KCdCl3 (Pnma): theory against experiment

### Density
| source | value | notes |
|---|---|---|
| r2SCAN+rVV10 | 3.42 g/cm³ | calculated |
| DFT (PBE) | 3.13 g/cm³ | calculated |
| r2SCAN meta-GGA | 3.3 g/cm³ | calculated |
| HSE06+D3 | 3.45 g/cm³ | calculated |
| lab | 3.33 g/cm³ | E24 |

### Formation energy
| source | value | notes |
|---|---|---|
| r2SCAN+rVV10 | -1.818 eV/atom | calculated |
| PET-OMAD-S (machine-learned potential) | -1.498 eV/atom | calculated |
| HSE06+D3 | -1.73 eV/atom | calculated |
| r2SCAN meta-GGA | -1.759 eV/atom | calculated |
| DFT (PBE) | -1.507 eV/atom | calculated |
| lab | -844.7 kJ/mol, or -1.751 eV/atom | formation enthalpy, 298 K, quoted from Glushko's handbook |